DFT results

crystal & space group & system & functional & remark & result & measured \\
\hline
AgCuTa2O6 & R32 & - & MACE-MPA-0 (machine-learned potential) & - & bulk modulus 185 GPa & - \\
TaHf$_5$ & P$\bar{6}$2m & - & r²SCAN & - & density 13.80 g/cm³; mean distance to the nearest neighbour 3.064 Å; lattice constant a 5.459 Å; lattice constant c 5.004 Å; mean distance from the Ta site to its 12 nearest neighbours 3.103 Å & - \\
MoAl2 & P4/mmm & -0.75% biaxial strain in the (001) plane & EAM (force field) & - & energy relative to the unstrained cell 0.692 meV/atom; mean in-plane stress, positive in tension -0.673 GPa & - \\
TiSi$_2$O$_6$ & C222 & P = 3 GPa & GGA-PBE & - & volume 15.7 Å³ per atom & - \\
MnFe & P4/mmm & under uniaxial strain of +0.8% in the [001] direction & GGA-PBEsol & doubtful & lattice constant a 2.416 Å; lattice constant c 3.461 Å; density 9.103 g/cm³; mean distance to the nearest neighbour 2.416 Å; shortest distance from Fe to its first shell of neighbours 2.416 Å; longest distance from Fe to its first shell of neighbours 2.432 Å & - \\
CeAsP & P4/nmm & - & r²SCAN & doubtful & density of states within about 0.2 eV of the Fermi level 0.450 states/eV per atom & - \\
Sn$_4$SSe$_6$Te & Pm & at the lattice parameters of Mo$_4$SSe$_6$Te & PBE+D3(BJ) & - & mean distance to the nearest neighbour 2.578 Å; mean distance from the Sn site to its 6 nearest neighbours 2.836 Å & - \\
Li3FeN2 & Ibam & - & GGA-PBEsol & - & density of states within about 0.4 eV of the Fermi level 0.374 states/eV per atom; spin polarisation near the Fermi level -31.27 %; largest spin moment on one atom 0.596 μB & - \\
CdZn$_3$S$_2$Se$_2$ & P3m1 & - & GGA-PBE & doubtful & mean electronic relative permittivity 6.838 & - \\
TaTiN2 & P4/mmm & +0.8% biaxial strain in the (001) plane & r²SCAN & - & volume 10.3 Å³ per atom & - \\
rocksalt potassium iodide & - & - & GGA-PBEsol & - & static permittivity 5.4 & static permittivity = 5.1 \\
CaZnAsI & R3m & - & GGA-PBE & - & hole mass (harmonic mean over directions) 0.192 m_e; shear modulus (Hill average) 9.25 GPa; Young's modulus (Hill average) 24.08 GPa & - \\